1. the gas-phase dissociation Sn(NHMe)(NEtMe)⁻ → Sn(NEtMe)⁻ + NHMe: ωB97M-V//ωB97X-D3(BJ) (remark: not checked against measurements) E_diss at 0 K 2.53 eV
2. Si₀.₅Ge₀.₅(100)-(2×1) with one Cl per dimer atom, etch step (*Si)GeCl3 + Cl2(g) → *SiCl + GeCl4(g) (Cl2 breaking the last Ge-Si back bond; once the site has reacted with 2 Cl2), at a site where one Ge atom starts bonded to Cl at 2.17, Cl at 2.17, Cl at 2.17, Si at 2.52 Å, 1.22 nm² cell: HSE06-D3(BJ)//r²SCAN+rVV10 (remark: not checked against measurements; includes the strain of a crowded layer; one random arrangement of the alloy) reaction energy at infinite separation of both reactants and products -3.41 eV
3. amorphous InGaZnO4 of low density (4.75 g/cm³), O atom (of a hydroxyl; neighbours Zn at 1.90 Å (which has 4 O), In at 2.15 Å (5 O); H at 0.989 Å; 0.99 Å from the defect) at interstitial H (charge -1; as a hydroxyl; nearest metals Zn at 2.6 Å, In at 2.8 Å, In at 2.8 Å, Zn at 2.9 Å and Zn at 3.1 Å): r2SCAN (remark: not checked against measurements; a learned potential made the glass; it may ionize in a larger cell; metals trap two of the electrons, and in HSE06 such forms are almost never as stable as charge +1; without the cell's charged background, about 0.2 eV higher per unit of positive charge; with the core hole its sign may differ) O 1s XPS binding energy shift (initial-state approximation) referenced to the mean of all O sites in the defect-free film -0.40 eV, O 1s BE shift (initial state only, same atom, defective minus pristine) 0.36 eV
4. gas-phase reaction SnH3(tBu) → SnH4 + Me2C=CH2: ωB97M(2)//PBE0-D3(BJ) (remark: not checked against measurements) one-step activation enthalpy at 298 K 348.8 kJ mol⁻¹
5. Cl-terminated Si(100)-(2×1) (one Cl per dimer atom), surface Cl atom (bonded to Sn of the adsorbate; 0.3 Å below the adsorbate-free surface's top heavy atom) beside reacted Sn(NMe2)4 (split into C4H12Cl2N2Sn (with Cl2 from the slab, with no bond to the surface) and 2 × C2H6N (on Si)), coverage 0.85 per nm²: HSE06 ΔSCF on r²SCAN+rVV10 geometries (remark: its lab check passed, but had no case like this; other products may be lower) Cl 2p3/2 BE (vs. E_vac of the adsorbate-free surface, one-point calibration to experiment) 204.03 eV
6. reaction HCOOH* → HCO* + OH* on Ru(0001) precovered with 1.9 (EtCp) per nm², 1.59 nm² cell: r²SCAN+rVV10//rev-vdW-DF2 (remark: the same calculation in rev-vdW-DF2 missed its lab check on clean surfaces' barriers; an adsorbed state may be short-lived) reverse activation barrier from the separately adsorbed products 0.71 eV
7. capture of a free electron by vapor-phase Fe(CO)₃(PH₃) with dissociation to Fe(CO)₂(PH₃)⁻ + CO: B2GP-PLYP-D3(BJ)//ωB97X-D3(BJ) (remark: not checked against measurements; the double hybrid and the other functionals disagree; a ground state's spin is unsure; spin-contaminated; an electronic state is unsure) 0 K thermochemical limit for the reaction 1.51 eV
8. monoclinic hafnium oxide [P2₁/c], hydrogen in an interstitial position (Hᵢ), charge +1, C1 symmetry, local vibrational mode: the 2nd highest of 2, a bend or wag of H across its bond to O: r2SCAN kinetic energy distribution (KED) fraction for the H atom in the defect 0.89, normalized kinetic energy distribution (KED) weight in the mode for a neighboring O atom 0.98 Å away from the defect's H 0.06
9. thermal ALD of iridium on the Ir(211) surface from sequential doses of (methylcyclopentadienyl)(1,3-cyclohexadiene)iridium(I) and NH₃, doses: 10 Pa for 2 s then 100 Pa for 10 s, with 5 s purges, chd: 1,3-cyclohexadiene: a mean-field microkinetic model on rev-vdW-DF2 (worse than guessing on published processes) (remark: this model missed its lab check; every site acts as a step edge in the model; the precursor already loosens a ligand as it lands; the model has no sink for the precursor's carbon, so any that stays limits growth; no sign that the precursor is stable; rests on which adsorbates are assumed to crowd each other; the precursor may go on decomposing, so the real window may end far lower; the film may be impure; by-products leave only because the model's crowding weakens their binding; near this end, growth that counts as self-limited may still rise with the dose) maximum ALD window temperature in a 50–400 °C scan 400 °C
10. aqueous oxidation of the Si-Si bond of Si(OH)-Si at a corner of a ten-atom cage cut from silicon and capped with H, as on a (111) face (a cluster model of silicon) by peracetic acid, 3 further explicit waters, etchant at 1 mol/L, multistep oxidation: ωB97M-V/SMD//B3LYP-D4 (remark: this method missed its lab check) electronic energy change on forming the reactant complex from the isolated reactants -44.1 kJ mol⁻¹, electronic energy of the first transition structure (Si–O formation accompanied by 2 H transfers) measured from the reactants at infinite separation 16.4 kJ mol⁻¹, electronic energy of INT (adduct) relative to infinitely separated reactants 6.8 kJ mol⁻¹, electronic energy of the second transition state relative to the separated reactants (Si-O forms, Si-Si breaks and O-O breaks) 24.8 kJ/mol, electronic energy of the post-reactive complex measured from the reactants at infinite separation -553.9 kJ mol⁻¹
11. C14 Laves phase KAu₂ [P6₃/mmc]: r2SCAN unit-cell parameter a 5.658 angstrom, c lattice constant 9.858 angstrom; vs observed: a = 5.623, c = 9.791 Å (diffraction)
12. amorphous Ta2O5 with 4.7 OH per nm², reaction O-H* + HfCl4 → O-HfCl3* + HCl at a full inhibitor layer of aniline (bound by aniline + OH* → C6H6N* + H2O; 3.9 per nm²), less one molecule per cell,, 1.27 nm² cell, gas at 10 Pa: transition-state theory on ωB97M-V//r²SCAN+rVV10 (remark: not checked against measurements; one patch of a glass that a learned potential made; the slab has a lower form; with estimated vibrations) activation energy of the reaction from the adsorbed state, from the local Arrhenius slope at 250 °C 1.01 eV, base-10 logarithm of the unimolecular rate constant from the adsorbed state in s⁻¹ at 250 °C 3.4, log10 of the backward rate constant (s⁻¹) at 250 °C 7.6, log10 of the reactive sticking probability at 250 °C -1.8
13. Sigma 3 (775̄)/(1̄ 1̄ 11)[11̄0] asymmetrical tilt GB in MgO with the NaCl structure: HSE06 (remark: not checked against measurements; a lower structure may exist) W_sep 1.62 J/m2
14. the 180° domain wall on (10-10) in wurtzite Al0.926Ca0.037Hf0.037N, the zigzag inversion boundary IDB*, one random arrangement of 216 sites: r²SCAN+rVV10 a (single domain) 3.147 angstrom, unit-cell parameter c in the single-domain state 5.011 angstrom
15. NiGa₅ [I4/mcm], r2SCAN structure: PBEsol specific Sharvin conductance, (001) plane 0.579 ×10¹⁵ S/m², specific Sharvin conductance, (100) plane 0.335 ×10¹⁵ S/m², specific Sharvin conductance, (110) plane 0.312 ×10¹⁵ S/m², specific Sharvin conductance, (101) plane 0.443 ×10¹⁵ S/m², specific Sharvin conductance, (111) plane 0.406 ×10¹⁵ S/m²
16. pristine W(110), inhibitor layer of butylphosphonic acid (bound by BuPO3H2 → PC4H10O3* + ½ H2), 1.48 nm² cell: RPBE//r²SCAN+rVV10 (remark: r2SCAN+rVV10 missed its lab check on layers' densities and losses) reaction energy per newly adsorbed molecule as the surface density rises from 0 to 0.7 molecules/nm² -1.16 eV, reaction energy per newly adsorbed molecule as the surface density rises from 0.7 to 1.3 molecules/nm² -1.11 eV, reaction energy per newly adsorbed molecule as the surface density rises from 1.3 to 2 molecules/nm² -0.86 eV, reaction energy per newly adsorbed molecule as the surface density rises from 2 to 2.7 molecules/nm² -0.66 eV, reaction energy per newly adsorbed molecule as the surface density rises from 2.7 to 3.4 molecules/nm² -0.61 eV, reaction energy per newly adsorbed molecule as the surface density rises from 3.4 to 4 molecules/nm² -1.34 eV
17. amorphous In-Zn oxide (In:Zn = 5:1), In atom (bonded to 5 O; to 6 O without the defect; 2.80 Å from the defect) at an O vacancy (charge +2; the missing O was bonded to 4 In and 1 Zn; nearest metals Zn at 2.2 Å, In at 2.5 Å, In at 2.6 Å, In at 2.7 Å and In at 2.8 Å): r2SCAN (remark: not checked against measurements; a learned potential made the glass; without the cell's charged background, about 0.2 eV higher per unit of positive charge; with the core hole its sign may differ) In 1s XPS binding energy shift (initial-state approximation) referenced to the mean of all In sites in the defect-free film 0.48 eV, In 1s BE shift (initial state only, same atom, defective minus pristine) 0.21 eV
18. 2H-molybdenum diselenide, ruthenium substitutional on molybdenum (RuMo): HSE06 minimum Ru–Se interatomic distance in charge state 0 2.41 angstrom, off-center distance of the Ru dopant, charge state 0 0.30 angstrom, minimum Ru–Se interatomic distance in charge state -1 2.42 angstrom, off-center distance of the Ru dopant, charge state -1 0.31 angstrom
19. gas-phase ligand exchange between TaCl₅ and SiH₂I₂ to form TaCl₄I and SiH₂ClI: r²SCAN-D4//ωB97X-D3(BJ) (remark: not checked against measurements) enthalpy of the singlet transition state relative to the separated reactants at 298 K 69.7 kJ mol⁻¹
20. zinc interstitial in amorphous Ta₂N, relaxed from the largest voids, mean over sites: r2SCAN (remark: not checked against measurements; a learned potential made the glass; the glass settled further at some sites) solution energy referenced to bulk Zn 0.11 eV
21. amorphous oxide with a metal composition of In:Ga:Zn = 2:1:1, In atom (bonded to 5 O; 2.95 Å from the defect) at an O vacancy holding two H (charge +2; as one H on metal and a hydroxyl; the missing O was bonded to 4 In; nearest metals In at 2.0 Å, In at 2.3 Å, In at 2.4 Å, In at 2.7 Å and In at 3.6 Å): r2SCAN (remark: not checked against measurements; a learned potential made the glass; without the cell's charged background, about 0.2 eV higher per unit of positive charge; with the core hole its sign may differ) In 1s XPS binding energy shift (initial-state approximation) referenced to the mean of all In sites in the defect-free film 0.14 eV, In 1s BE shift (initial state only, same atom, defective minus pristine) 0.17 eV
22. Ru substituting for one Si atom at a depth of 2.6 Å in Si-terminated RhSi(011) (MnP structure), axes b < a < c: rev-vdW-DF2 signed vertical distance of Ru above the clean slab's top atoms -2.37 angstrom, Ru offset from the lattice site 0.33 angstrom, d_min(Ru–Si) 2.40 angstrom, d_min(Ru–Rh) 2.56 angstrom, AIM atomic charge q_Ru -0.18 e, Δr_max (host atoms) 0.47 angstrom
23. near-interface O vacancy in GeO₂/Ge(001), 4.9 Å into the amorphous GeO2 from interface 2, at a site bonded to 2 Ge: HISS (remark: one site in one model; one charge is only metastable; the same calculation in HSE06 missed its lab check) E(0/-1) − E_V, with E_V of Ge 1.46 eV
24. gas-phase dissociative electron attachment e⁻ + InMe2(OH) → InMe(OH)⁻ + CH3: CCSD(T)//ωB97X-D3(BJ) (remark: not checked against measurements) 0 K thermochemical limit for the reaction 0.94 eV
25. clean TiN(100), surface Ti atom (bonded to 5 N and H; 0.1 Å below the adsorbate-free surface's top heavy atom) beside intact adsorbed Ta(NMe2)5, coverage 0.86 per nm²: r²SCAN+rVV10 min. Ti-N bond distance 2.02 angstrom, largest bonded Ti–N distance 2.20 angstrom, length of the Ti–H bond 2.15 angstrom
26. amorphous indium-zinc oxide (2:1 In:Zn), H atom (neighbours In at 1.84 Å (which has 5 O), In at 2.17 Å (4 O); nearest O at 2.44 and 2.71 Å) at an O vacancy holding one H (charge +1; as H on metal; the missing O was bonded to 4 In; nearest metals In at 2.1 Å, In at 2.2 Å, In at 2.6 Å, In at 3.0 Å and In at 3.5 Å): r2SCAN (remark: such values missed their lab check, which had only other elements; a learned potential made the glass) ²H NMR quadrupolar coupling parameter C_Q 0.048 MHz, η (EFG) 0.15
27. amorphous In-Si oxide (In:Si = 5:1): r2SCAN (remark: a learned potential made the glass; not checked against measurements) mean Bader partial charge of indium 1.96 e, mean Bader partial charge of silicon 3.31 e, mean Bader partial charge of oxygen -1.38 e
28. pristine Co(0001), reaction [C5H14NSi]* + Hf(NMe2)4 → NMe2* + [C5H14NSi]Hf(NMe2)3* (Hf(NMe2)4 = tetrakis(dimethylamido)hafnium) at a full inhibitor layer of (dimethylamino)trimethylsilane (bound by SiMe3(NMe2) → SiC5H14N* + ½ H2; 2.0 per nm²), less one molecule per cell,, 1.47 nm² cell, gas at 10 Pa: transition-state theory on rev-vdW-DF2//r²SCAN+rVV10 (remark: not checked against measurements; a structure isn't fully relaxed; from a constrained structure, not a true saddle; the final products' energy is unknown; with estimated vibrations) log10 of the site-normalized net reaction rate in s⁻¹ at 150 °C, with competing channels neglected -19.2, log10 of the site-normalized net reaction rate in s⁻¹ at 250 °C, with competing channels neglected -16.6, log10 of the site-normalized net reaction rate in s⁻¹ at 350 °C, with competing channels neglected -14.8
29. the gas-phase protolysis MoOF4 + HN(CH3)2 → MoO(N(CH3)2)F3 + HF: CCSD(T)//ωB97X-D3(BJ) (remark: the same calculation in ωB97M-V missed its lab check on transition metals' reaction enthalpies) 298 K reaction enthalpy -14.3 kJ mol⁻¹
30. gas-phase reaction e + SnCl₂Br₂ → SnCl₂Br + Br⁺ + 2e: CCSD(T)//ωB97X-D3(BJ) (remark: not checked against measurements) 0 K thermochemical limit for the reaction 14.70 eV
31. amorphous indium-gallium oxide (1:1 In:Ga), O atom (bonded to 3 In and 1 Ga; 3.48 Å from the defect) at an O vacancy (charge 0; the missing O was bonded to 1 In and 2 Ga; nearest metals Ga at 1.5 Å, Ga at 1.6 Å, In at 2.3 Å, In at 3.5 Å and Ga at 3.6 Å): r2SCAN (remark: such values missed their lab check; a learned potential made the glass; includes a lasting rearrangement of the glass) NQCC C_Q for ¹⁷O -2.26 MHz, η (EFG) 0.25
32. monoclinic ZrO₂(1̄11), hydroxylated (4.5 bridging OH per nm²), tricarbonyl(trimethylenemethane)ruthenium adsorbed on a full inhibitor layer of acetic acid (bound by AcOH + OH* → C2H3O2* + H2O; 4.5 per nm²), 1.33 nm² cell: transition-state theory on ωB97M-V//r²SCAN+rVV10 (remark: not checked against measurements; with estimated vibrations) Arrhenius desorption activation energy of the intact molecule at 250 °C 0.78 eV, log10(k_des/s⁻¹) for molecular desorption at 150 °C 8.5, log10(k_des/s⁻¹) for molecular desorption at 250 °C 10.3, log10(k_des/s⁻¹) for molecular desorption at 350 °C 11.5